formula & space group & system & functional & remark & result & experimental value \\
\hline
calcium tungsten oxide & I4$_{1}$/a, No. 88 & - & PET-OMAD-S (machine-learned potential) & - & c$_{44}$ 28.22 GPa; Voigt-Reuss-Hill Poisson ratio ν$_{VRH}$ 0.348; polycrystalline P-wave velocity 4.367 km s⁻¹; polycrystalline transverse sound velocity 2.108 km s⁻¹; Debye temperature Θ$_{D}$ from the average sound velocity 301.5 K & C44 = 33.7 GPa (scheelite, single crystal, 298 K), Poisson's ratio = 0.293 (tetragonal, 295 K, Hill average of measured adiabatic single-crystal elastic constants), longitudinal speed of sound = 4.697 km/s (tetragonal, 293 K, Hill average of single-crystal elastic constants), transverse speed of sound = 2.466 km/s (tetragonal, 293 K, Hill average of single-crystal elastic constants), Debye temperature = 348.1 K (tetragonal, 295 K, from elastic constants, Hill average of measured adiabatic single-crystal elastic constants) \\
B1 Li1 Se2 & I-42d, No. 122 & at p = 3 GPa & SevenNet-0+D3(BJ) (machine-learned potential) & - & volume per atom 16.4 A^3/atom & - \\
Cd1 Na2 S4 Sn1 & I-4, No. 82 & - & GGA-PBEsol & - & mean electronic dielectric constant ε$_{∞}$ 4.628; long-wavelength refractive index n$_{∞}$ averaged over polarisation directions 2.151; optical anisotropy Δn (n$_{e}$ − n$_{o}$) 0.042 & - \\
zinc(II) oxide & I4/m, No. 87 & - & GGA-PBEsol & - & computed band gap 1.08 eV & ZnO (hexagonal): band gap = 3.3 eV (4 K, direct) \\
Br4 Cl2 Cs2 Ti1 & I4/mmm, No. 139 & at the lattice parameters of Rb$_{2}$TiBr$_{4}$Cl$_{2}$ & HSE12s & - & computed minimum direct energy gap 2.852 eV & - \\
A15 V$_{3}$Ir & - & sheared by +2.25% between the [001] and [110] axes & GGA-PBEsol & doubtful: the differences between the cells may be largely numerical noise or rounding; without LO-TO splitting & top zone-centre optical mode 334 cm^-1 & - \\
N1 P1 Sc2 & P4/mmm, No. 123 & - & LDA & - & computed band gap 0.00 eV & - \\
ordered Mo$_{0.5}$W$_{0.5}$N & P-6m2, No. 187 & at the lattice parameters of ZrWN$_{2}$ & r2SCAN+SOC & - & electronic density of states near the Fermi level (within about 0.2 eV) 0.756 states/eV per atom; avg. Fermi velocity v$_{F}$ 4.056 10⁵ m/s & - \\
Mo1 Nb1 Si6 W1 & Fmm2, No. 42 & - & HSE & - & electronic density of states near the Fermi level (within about 0.2 eV) 0.238 states/eV per atom & - \\
K1 Rb1 Sn1 Zn1 & P2$_{1}$/m, No. 11 & - & LDA & without LO-TO splitting & top zone-centre optical mode 242 cm^-1 & - \\
Al2 Ga1 Mo1 Sc2 & C2/m, No. 12 & sheared by +3.6% between the [010] and [100] axes & r²SCAN & - & electronic density of states near the Fermi level (within about 0.2 eV) 0.704 states/eV per atom; E$_{strain}$ 6.122 meV atom⁻¹; shearing stress 3.065 GPa & - \\
Cu2 Ge1 Ti1 & P4/mmm, No. 123 & - & r²SCAN & - & phonon-limited basal-plane resistivity at 300 K 21.91 μΩ-cm; phonon-limited resistivity along the c axis at 300 K 31.70 μΩ-cm; e-ph coupling constant 0.368; electronic MFP λ$_{e}$ (T = 300 K) 5.493 nm & - \\
C4 Nb1 V4 & I4/m, No. 87 & - & r²SCAN & - & volume per atom 10.3 A^3/atom & - \\
Cd1 Hg1 S3 Se1 Zn2 & Amm2, No. 38 & under biaxial strain of +0.75% in the (100) plane & r²SCAN & - & E$_{strain}$ 0.917 meV atom⁻¹; average in-plane stress (tensile positive) 0.838 GPa & - \\
C1 Se2 V2 & R-3m, No. 166 & - & rVV10 & - & volume per atom 15.6 A^3/atom & - \\
cadmium sulphate & I-4, No. 82 & - & PET-MAD-S 1.6 (machine-learned potential) & - & volume per atom 17.1 A^3/atom & CdSO4 (Pmn21): volume = 12.12 Å³/atom (diffraction) \\
B1 In1 N2 & P-4m2, No. 115 & - & GGA-PBEsol & - & bulk modulus 220 GPa & - \\
niobium disulphide & C2/m, No. 12 & - & r2SCAN+D3(BJ) & - & volume per atom 19.3 A^3/atom & - \\
marcasite FeTe2 & Pnnm & at 1.5 GPa & GGA-PBEsol & - & Debye temperature Θ$_{D}$ from the average sound velocity 379.7 K & - \\
KTl2InBr4 & P2/m & - & GGA-PBEsol & - & arithmetic mean of the Voigt and Reuss shear moduli 7.21 GPa; Young's modulus (Voigt–Reuss–Hill average) 19.26 GPa; Voigt-Reuss-Hill Poisson ratio ν$_{VRH}$ 0.335; polycrystalline P-wave velocity 2.358 km s⁻¹; polycrystalline transverse sound velocity 1.174 km s⁻¹ & - \\
brownmillerite barium indate & - & uniaxial strain ∥ [100]: -1.2% & r2SCAN+D4 & - & mean electronic dielectric constant ε$_{∞}$ 4.155; long-wavelength refractive index n$_{∞}$ averaged over polarisation directions 2.038 & - \\
Al1 Ga2 N1 Sb2 & P3m1, No. 156 & - & r²SCAN & - & volume per atom 23.1 A^3/atom & - \\
TiPtAl & P63/mmc & +2.4% uniaxial strain along [11-20] & r²SCAN & without LO-TO splitting & top zone-centre optical mode 342 cm^-1 & - \\
Hf2 Pd1 Pt1 & Cmmm, No. 65 & - & GGA-PBEsol & doubtful: it relaxed to a cell whose proportions differ from the given one's by over 8% & ΔE$_{f}$ -0.82 eV per atom & - \\